Simulation summary

hexagonal PrAuSi (praseodymium gold silicide) (P63mc, no. 186) was studied in PET-OMat-S (machine-learned potential) (remark: doubtful; without LO-TO splitting), where its highest-frequency Γ mode without LO–TO splitting equals 289 cm-1.
Within r2SCAN, monoclinic Pb6S5 (lead sulfide) (C2/m, no. 12) (remark: without LO-TO splitting) is found to have a highest-frequency Γ mode without LO–TO splitting of 227 cm-1.
Within PET-OMat-S (machine-learned potential), orthorhombic Ca2MnO3 (calcium manganese oxide) (Immm, no. 71) (remark: without LO-TO splitting) is found to have a highest-frequency Γ mode without LO–TO splitting of 684 cm-1.
triclinic Cu2Hg2S5Sc2Te (P1, no. 1) was studied in PBEsol (remark: without LO-TO splitting), where its highest-frequency Γ mode without LO–TO splitting equals 357 cm-1.
Cd2OTe (I-42d) was studied in r2SCAN (remark: without LO-TO splitting), where its highest-frequency Γ mode without LO–TO splitting equals 413 cm-1.
Within HSE06, cubic Zr-V-W compound ZrV4W (F-43m, no. 216) (at p = 9 GPa) (remark: without LO-TO splitting) is found to have a highest-frequency Γ mode without LO–TO splitting of 346 cm-1.
2H-molybdenum ditelluride (P63/mmc, no. 194) was studied in r2SCAN+rVV10 (remark: without LO-TO splitting), where its highest-frequency Γ mode without LO–TO splitting equals 292 cm-1. In the lab, MoTe2 (P63/mmc) shows a highest zone-centre phonon of 290 cm⁻¹ (micro-Raman).
orthorhombic CSiTiV (Pmm2, no. 25) was studied in PBEsol (remark: without LO-TO splitting), where its highest-frequency Γ mode without LO–TO splitting equals 743 cm-1.
monoclinic Ni-Nb compound NiNb (P21/m, no. 11) (with the lattice vectors of NiHf) was studied in HSE06 (remark: without LO-TO splitting), where its highest-frequency Γ mode without LO–TO splitting equals 214 cm-1.
Within r2SCAN, rhombohedral Pb2ZnSnTe4 (lead zinc tin telluride) (R-3m, no. 166) (remark: without LO-TO splitting) is found to have a highest-frequency Γ mode without LO–TO splitting of 133 cm-1.
trigonal RbLiHfF6 (rubidium lithium hafnium fluoride) (P312, no. 149) was studied in r2SCAN (remark: without LO-TO splitting), where its highest-frequency Γ mode without LO–TO splitting equals 588 cm-1.
hexagonal Co-Ir compound Co2Ir (P-6m2, no. 187) (with the lattice vectors of Ru2Ir) was studied in PBEsol (remark: without LO-TO splitting), where its highest-frequency Γ mode without LO–TO splitting equals 194 cm-1.